DFT results

Li2TiTeO6 [R3, no. 146]
functional: r2SCAN+rVV10
volume: 10 Å³/atom

CaOSe [P-43m, no. 215], element: Se
functional: DFT-r2SCAN
mean screening shift of Se 3d5/2: 0.98 eV

KBa2VO5 [I4/mcm]
functional: r2SCAN+rVV10
volume: 17 Å³/atom

matlockite (lead chlorofluoride) [P4/nmm, no. 129]
functional: DD-RSH-CAM with spin-orbit coupling
calculated band gap: 5.1 eV
measured: band gap 5.2 eV (single crystal, reflection spectroscopy)

Zr3Os [P4/mmm, no. 123]
functional: DFT-r2SCAN
density: 9.52 g/cm³
energy above competing phases: 41 meV/atom
cohesive energy: 6.57 eV/atom
states at Fermi level: 0.83 per eV per atom

SrPb3 [Pm-3m, no. 221]
functional: DFT-r2SCAN
net magnetic moment: 0.0 μB/atom

KAuO2 [Cmcm], temperature: 300
functional: DFT-r2SCAN
lattice thermal conductivity in its best direction at 300 K by the Boltzmann equation in r2SCAN: 12.72 W/(m K)
lattice thermal conductivity in r2SCAN at 300 K in the worst direction: 1.40 W/(m K)
ratio of the lattice thermal conductivity in r2SCAN at 300 K in the best direction to that in the worst: 9.1
mean lattice thermal conductivity with one isotope of each element at 300 K by the Boltzmann equation in r2SCAN: 5.53 W/(m K)
mean width of the phonons, as a share of their frequency, in r2SCAN at 300 K: 3.0 %
share of the lattice thermal conductivity that is tunnelling between modes at 300 K by the Boltzmann equation in r2SCAN: 4 %

KNa3Al4Si4O16 [I-4]
functional: a learned potential, harmonic, on a structure that the potential relaxed and DFT didn't
lowest optical phonon at Γ (negative if imaginary) by a learned potential: 53 cm⁻¹
highest phonon at Γ without the LO shift by a learned potential: 1101 cm⁻¹
lowest phonon among the waves that double the cell (negative if imaginary) by a learned potential: 6 cm⁻¹
most imaginary phonon (negative, or 0 if there is none) by a learned potential: 0 cm⁻¹
top of the phonon spectrum by a learned potential: 1126 cm⁻¹
mean phonon frequency by a learned potential: 473 cm⁻¹

TiCuAuZn [F-43m]
functional: isotropic Eliashberg theory in PBEsol
superconducting temperature by isotropic Eliashberg theory: 0.4 K

Hf2ReRh [Fm-3m]
functional: DFT-PBEsol
volume: 17 Å³/atom

KScSe2 [R-3m]
functional: DFT-PBEsol
remark: without LO-TO splitting
highest zone-center phonon frequency: 275 cm-1

TbRhIn [P-62m, no. 189]
functional: DFT-r2SCAN
density: 9.86 g/cm³
energy above competing phases: 7 meV/atom
states at Fermi level: 0.56 per eV per atom

Ag3AuTe2 [I4132]
functional: DFT-HSE06
calculated band gap: 0.5 eV
measured: band gap 0.58 eV (cubic petzite, powder, 300 K, UV-Vis-NIR diffuse reflectance)

Li2Ni2TiO5 [C2/m, no. 12]
functional: DFT-r2SCAN
formation energy: -2.2 eV/atom

Ag2Pb3Bi [Fmm2]
functional: isotropic Eliashberg theory in PBEsol
superconducting temperature by isotropic Eliashberg theory: 2.5 K

Ba2Pd3Ge5 [Ibam, no. 72]
functional: DFT-r2SCAN
volume: 21 Å³/atom